Calculated properties

1. (0 1 0)-oriented orthorhombic GeO$_{4}$Zr surface in Cmmm, slab thickness = 6.7 Å: DFT-PBEsol surface energy per unit area 0.92 J m-2
2. rhombohedral PtTe in R$\bar{3}$m, neutral Pt self-interstitial, 28-atom simulation cell: DFT-PBE DOS near E$_{F}$ (about ±0.4 eV) 0.445 states/eV per atom
3. WGe2 in I4/mmm, (100) surface, 6.7 Å film: optB86b-vdW DOS near E$_{F}$ (about ±0.2 eV) 0.761 states/eV per atom
4. orthorhombic Co$_{2}$Si$_{3}$WZr$_{3}$ in Amm2: MACE-MPA-0 (machine-learned potential) formation energy -0.73 eV/atom
5. roquesite (CuInS$_{2}$), (1 1 0) face, slab thickness = 9.9 Å: DFT-PBE surface energy per unit area 0.39 J m-2
6. α-quartz SiO2 in P3221, (0001) surface, 5.5 Å film: PBE+D3(BJ) CBM depth below vacuum 4.49 eV [measured: SiO2 (phase not stated): electron affinity 0.9 eV]
7. orthorhombic MgSiN2 in Pna21, neutral N vacancy (site 1 of 2), 32-atom cell, from the pure elements: DFT-PBE E$_{f}$ 5.26 eV
8. hexagonal La$_{2}$O$_{3}$, neutral La self-interstitial, oxygen-rich, 30 atoms/cell: DFT-PBE E$_{f}$ 13.64 eV
9. monoclinic HfSi$_{8}$Ta$_{2}$Ti in Cm: revPBE computed energy band gap 0.00 eV
10. LiH in Fm-3m: DFT-r2SCAN electron effective mass 0.31 m0
11. rhombohedral CoNiO$_{2}$ in R$\bar{3}$m, F-for-O substitution, 25% F substitution: DFT-r2SCAN (remark: not the ground state; doubtful) DOS near E$_{F}$ (about ±0.4 eV) 0.455 states/eV per atom, spin polarization P close to the Fermi level -97.55 %, net spin magnetization integrated over the cell 9.026 μ_B, largest on-site spin moment 2.521 μ_B
12. orthorhombic Cd$_{2}$Se$_{3}$TeZn$_{2}$ in Pmm2, Sb-for-Se substitution (site 2 of 2), on 1 of 12 sublattice sites: MACE-MPA-0 (machine-learned potential) substitutional energy 1.71 eV
13. orthorhombic Sb$_{2}$Te$_{3}$ in Pnma: PBE+D3(BJ) (remark: without LO-TO splitting) ω$_{max}$(Γ) 166 cm-1 [measured: Sb2Te3 (rhombohedral): highest zone-centre phonon 165 cm⁻¹ (A1g mode)]
14. IrPd₂NiGe₂ (1 0 0) in P4/nmm, No. 129, 7.4 Å thick film: DFT-PBEsol mean nearest-neighbor separation 2.418 Å, slab thickness between the outermost nuclei 5.901 Å, shortest nearest-neighbor distance 2.318 Å
15. 2H-SSeW in P6$_{3}$mc: HSE06@PBE computed widest band gap in the vicinity of the Fermi level 1.282 eV, computed occupied-unoccupied gap 1.282 eV [measured: SSeW (P3m1): optical gap 1.84 eV (film, 1 layer, photoluminescence band centre)]
16. cubic InN in F$\bar{4}$3m: r²SCAN+D4 cell volume per atom 15.5 A^3/atom [measured: InN (P63mc): volume 15.39 Å³/atom (diffraction)]
17. C54 TiGe2 in Fddd: rev-vdW-DF2 computed energy band gap 0.00 eV [measured: band gap 0 eV (metallic, no gap)]
18. (0 0 1)-oriented B20 NiSi surface, slab thickness = 4.5 Å: DFT (LDA) (remark: doubtful: the average over energy may be far from the value at the Fermi level itself, and can even change the other way) DOS near E$_{F}$ (about ±0.2 eV) 0.322 states/eV per atom
19. triclinic AlAs$_{2}$Ga$_{2}$P in P1: PBE+D3 (remark: doubtful: it includes the strain energy of another functional's geometry) formation energy -0.43 eV/atom
20. (0 1 0)-oriented orthorhombic NiS$_{2}$Ti surface in Imm2, slab thickness = 16.9 Å: DFT-r2SCAN computed energy band gap 0.00 eV
21. Fe4Ni in Fmmm, (010) surface, 4.0 Å film: DFT-PBEsol DOS near E$_{F}$ (about ±0.2 eV) 1.162 states/eV per atom, spin polarization P close to the Fermi level -64.95 %, largest on-site spin moment 2.814 μ_B
22. Li2ScInO4 in I-4m2, (100) surface, 10.6 Å film: SevenNet-0 (machine-learned potential) surface energy per unit area 0.72 J m-2
23. trigonal CeO$_{3}$Sr in P3m1: MACE-MPA-0+D3(BJ) (machine-learned potential) cell volume per atom 15.3 A^3/atom
24. (1 1 0)-oriented cubic LiZn surface in Pm$\bar{3}$m, slab thickness = 10.7 Å: DFT-PBEsol E$_{vac}$ − E$_{F}$ 3.59 eV
25. monoclinic AlAsBN in Cm: DFT-PBEsol shortest nearest-neighbor distance 1.444 Å
26. MgO in Fm-3m: DFT-r2SCAN polycrystalline longitudinal elastic wave velocity v$_{l}$ 9.813 km/s, polycrystalline shear wave velocity 6.125 km/s, Θ$_{D}$ (elastic) 955.7 K [measured: longitudinal speed of sound 9.57 km/s, transverse speed of sound 5.963 km/s (polycrystal, 308 K, ultrasonic interferometry), Debye temperature 946 K (limit as T approaches 0 K)]
27. ScTiN2 in Pmmn, neutral Ti vacancy, 32-atom cell, from the pure elements: DFT-PBE E$_{f}$ 4.36 eV
28. cubic Fe in Fm$\bar{3}$m: DFT-PBE (remark: doubtful) DOS near E$_{F}$ (about ±0.2 eV) 1.738 states/eV per atom, average Fermi velocity 3.528 10⁵ m/s
29. Cd₃SSeTe in P3m1, No. 156, neutral vacancy on the Cd sublattice (next to 3 S and 1 Te), 36-atom supercell: DFT-r2SCAN (remark: doubtful: the moment doesn't fit the electron count, so bands are partly filled on this k-mesh) computed widest band gap in the vicinity of the Fermi level 0.713 eV, computed occupied-unoccupied gap 0.000 eV
30. Sc2Ge2S5 in P-3m1, Cl substituting for S (next to 3 Ge and 3 Sc), 1 in 20: DFT (LDA) (remark: doubtful: the moment doesn't fit the electron count, so bands are partly filled on this k-mesh) net spin magnetization integrated over the cell 0.551 μ_B, largest on-site spin moment 0.094 μ_B
31. RuCoAl4 in R-3m, (11-20) surface, 4.0 Å film: DFT-PBE surface energy per unit area 1.48 J m-2
32. orthorhombic Co$_{2}$PtSi$_{6}$ in Immm, neutral Pt self-interstitial, pure-element reservoirs, 36-atom supercell: DFT-PBE E$_{f}$ 0.49 eV